How well do first-principles methods describe YMnNi4 (F-43m)?

Lattice constant a
- calculated, r²SCAN: 6.888 Å
- lab: 6.972 Å (polycrystal, Debye-Scherrer X-ray diffraction)